Simulation summary

compound & space group & system & theory & remark & computed E$_{gap}$ [eV] & expt. \\
\hline
HfZr2TiO8 & Cm & - & HSE06 hybrid DFT & - & 4.40 & - \\
TaMoN2 & C2/m & -2.4% uniaxial strain along [010], other dimensions held & DFT (PBEsol) & - & 0.00 & - \\
rhombohedral Ta$_2$V$_2$C$_3$Si & R3m, rhombohedral & - & r2SCAN+rVV10 & - & 0.00 & - \\
thiogallate-type CdAl$_2$S$_4$ & - & - & WC & - & 2.88 & band gap 3.82 eV (single crystal, 295 K, transmittance and reflectance) \\
tetragonal WO$_3$ & P4/nmm, tetragonal & (110) in-plane biaxial strain of -4.5% & HSE06@PBE & - & 2.24 & WO3 (P21/c): band gap 2.8 eV (n-type) \\
tetragonal ordered ZnS$_{0.5}$Se$_{0.5}$ & P-4m2, tetragonal & (110) in-plane biaxial strain of +0.75% & HSE06@PBE & - & 2.44 & - \\
AlBNP & P-6m2 & +1% uniaxial strain along [11-20] & PBE+D3(BJ) & doubtful: the gap is so narrow that the bands may be crossed or inverted & 0.14 & - \\
tetragonal SbOCl$_3$ & P4$_2$/mnm, tetragonal & external pressure of 1.5 GPa & HSEsol & - & 2.84 & - \\
orthorhombic ordered Na$_{0.5}$Li$_{0.5}$TaO$_3$ & Cmmm, orthorhombic & - & HSE06@PBE & - & 4.09 & - \\
rhombohedral CeC$_3$O$_6$H$_3$ & R3m, rhombohedral & (0001) in-plane biaxial strain of +2% & DFT (PBEsol) & - & 0.00 & - \\
trigonal Mo$_4$Cr$_4$CN$_7$ & P3m1, trigonal & +2% (0001) biaxial strain, out-of-plane dimension fixed & DFT (PBE) & doubtful & 0.00 & - \\
monoclinic Ta$_3$Nb$_4$VN$_8$ & Cm, monoclinic & (001) in-plane biaxial strain of -2.4% & r2SCAN meta-GGA & - & 0.00 & - \\
alpha-CuInSe$_2$ & - & uniaxial strain ε = -2% along [001] & DFT (PBE) & - & 0.00 & unstrained CuInSe2 (I-42d): band gap 1.05 eV (optical absorption) \\
monoclinic ordered Sn$_{0.25}$Ge$_{0.75}$Te & Pm, monoclinic & - & DFT (PBEsol) & doubtful: the gap is so narrow that the bands may be crossed or inverted & 0.05 & - \\
PtO$_2$ & - & sheet, biaxially strained in plane by -1.6% & PW91 & - & 1.80 & - \\
monoclinic SnCl$_4$ & P2/c, monoclinic & - & HSE06 hybrid DFT & - & 3.64 & - \\